{"compound": "YFe₂", "space_group": "Fd-3m", "method": "PET-OMat-S (machine-learned potential)", "ΔE_f [eV per atom]": 0.0}
{"compound": "YSc₂Pd₃", "space_group": "P4/mmm", "system": "at 5 GPa", "method": "PET-OMat-S (machine-learned potential)", "atomic volume [Å^3/atom]": 19}
{"compound": "C₅H₇N₁₁O₆", "space_group": "P-1", "system": "at 1 GPa", "method": "TM", "remark": "doubtful", "m_e* [m₀]": 4.69}
{"compound": "rock-salt BaS", "space_group": "Fm-3m", "method": "r²SCAN", "atomic volume [Å^3/atom]": 33, "lab value": "volume = 32.58 Å³/atom (diffraction)"}
{"compound": "PbHfS₃", "space_group": "Pm-3m", "method": "r²SCAN", "m_e* [m₀]": 0.26}
{"compound": "LaPdZn", "space_group": "Pnma", "system": "-2% uniaxial strain along [001]", "method": "r²SCAN", "distance from zinc to the furthest atom in its first coordination sphere [Å]": 2.750, "mean strain normal to the load axis [%]": 0.889}
{"compound": "Ti₃MoRu₂", "space_group": "P4/mmm", "method": "PBEsol", "lowest optical-branch frequency at the BZ center (negative for an imaginary mode) [cm-1]": 106.8}
{"compound": "In2Al3AsP4", "space_group": "R3m", "method": "PET-MAD-S 1.6 (machine-learned potential)", "bulk modulus B_0 [GPa]": 71}
{"compound": "MoPd₈", "space_group": "I4/mmm", "system": "+1.5% biaxial strain in the (001) plane", "method": "optB88-vdW", "computed electronic band gap [eV]": 0.0}
{"compound": "Sr2RhAl", "space_group": "R3m", "method": "LDA", "ΔE_f [eV per atom]": -0.4}
{"compound": "C₈H₈O₂Te₂", "space_group": "P-1", "method": "rev-vdW-DF2", "computed direct band gap [eV]": 0.774}
{"compound": "HgCr₂O₄", "space_group": "I4₁/amd", "system": "-3% biaxial strain in the (100) plane", "method": "r²SCAN+rVV10", "max. atomic spin moment m_s [μ_B]": 2.407, "lab value": "HgCr2O4 (Fd-3m): ordered moment = 1.74 μB (for Cr, assuming a single magnetic phase, at a low temperature, by neutron diffraction, on a polycrystal)"}
{"compound": "MoCo₃", "space_group": "P-6m2", "method": "r²SCAN", "remark": "doubtful", "ΔE_f [eV per atom]": 0.2, "lab value": "MoCo3 (P63/mmc): formation enthalpy = -21.2 kJ/mol (298 K, solid-electrolyte emf data)"}
{"compound": "SrGeF₆", "space_group": "R-3m", "method": "SOGGA", "static ε_r": 11}
{"compound": "ordered Sb₃Te₀.₅Se₁.₅", "space_group": "Pm", "method": "HSE06", "DOS near E_F (about ±0.2 eV) [states/eV per atom]": 0.312}
{"compound": "β-As₂Te₃", "space_group": "R-3m", "system": "+2.4% uniaxial strain along [0001]", "method": "r²SCAN+D3(BJ)", "atomic volume [Å^3/atom]": 28, "lab value": "unstrained As2Te3 (C2/m): volume = 28.47 Å³/atom (diffraction)"}
{"compound": "MnTcF₆", "space_group": "Fm-3m", "system": "spins ferromagnetic", "method": "PBEsol", "ΔE_f [eV per atom]": -2.2}
{"compound": "Ca₂ScPd₄Ge₃", "space_group": "P-4m2", "method": "MACE-MPA-0 (machine-learned potential)", "lowest optical-branch frequency at the BZ center (negative for an imaginary mode) [cm-1]": 47.85}
{"compound": "ordered NbMn₂Ge₀.₅Si₀.₅", "space_group": "P4/mmm", "method": "PBEsol", "crystal density [g/cm^3]": 8.286, "average nearest-neighbor distance ⟨d_NN⟩ [Å]": 2.525, "lattice parameter a [Å]": 4.252, "cell parameter along the c axis [Å]": 5.612, "average Nb-site bond length (14 nearest neighbors) [Å]": 2.743}
{"compound": "TlSbF₆", "space_group": "R-3m", "system": "started as C2/m", "method": "LDA", "ΔE_f [eV per atom]": -2.3}
{"compound": "TaSiNi₁₂Ga₂", "space_group": "I4/mmm", "method": "MACE-MPA-0 (machine-learned potential)", "lowest optical-branch frequency at the BZ center (negative for an imaginary mode) [cm-1]": 109.9}
{"compound": "NbTaInC", "space_group": "P-3m1", "method": "HSE06", "bulk modulus B_0 [GPa]": 183}
{"compound": "alpha-Ga₄GeO₈", "method": "GFN1-xTB (tight binding)", "atomic volume [Å^3/atom]": 12, "lab value": "volume = 10.84 Å³/atom (diffraction)"}
{"compound": "Ti₃S₄SeTe", "space_group": "P3m1", "system": "on the lattice of Hf3S4SeTe", "method": "r²SCAN+D3(BJ)", "average nearest-neighbor distance ⟨d_NN⟩ [Å]": 2.534, "average Ti-site bond length (6 nearest neighbors) [Å]": 2.550}
{"compound": "MgGe₂", "space_group": "P6/mmm", "method": "MS-B86bl", "ΔE_f [eV per atom]": 0.0}
{"compound": "MnRh₅Cu₂", "space_group": "I4/mmm", "system": "+0.8% biaxial strain in the (100) plane", "method": "r²SCAN", "magnetic moment per atom [Bohr magnetons per atom]": 0.3}
{"compound": "Hg₂NCl", "space_group": "P6₃/mmc", "method": "PET-MAD-S 1.6 (machine-learned potential)", "bulk modulus B_0 [GPa]": 57}
{"compound": "PbSnMgTe₃", "space_group": "Imm2", "system": "+3% biaxial strain in the (100) plane", "method": "r²SCAN", "E(ε) − E(0) [meV atom⁻¹]": 13.59, "avg. in-plane stress (+ = tension) [GPa]": 2.204}
{"compound": "MoPd5", "space_group": "Cmmm", "method": "MACE-MPA-0 (machine-learned potential)", "atomic volume [Å^3/atom]": 15}
{"compound": "CsLiCdSe2", "space_group": "P2/m", "method": "HSE06", "crystal density [g/cm^3]": 4.656, "average nearest-neighbor distance ⟨d_NN⟩ [Å]": 2.881}
{"compound": "Cs2PbF6", "space_group": "Fm-3m", "method": "LDA", "atomic volume [Å^3/atom]": 20}
{"compound": "Sn₂Ge₂Si₃", "space_group": "R3m", "method": "r²SCAN", "ΔE_f [eV per atom]": 0.1}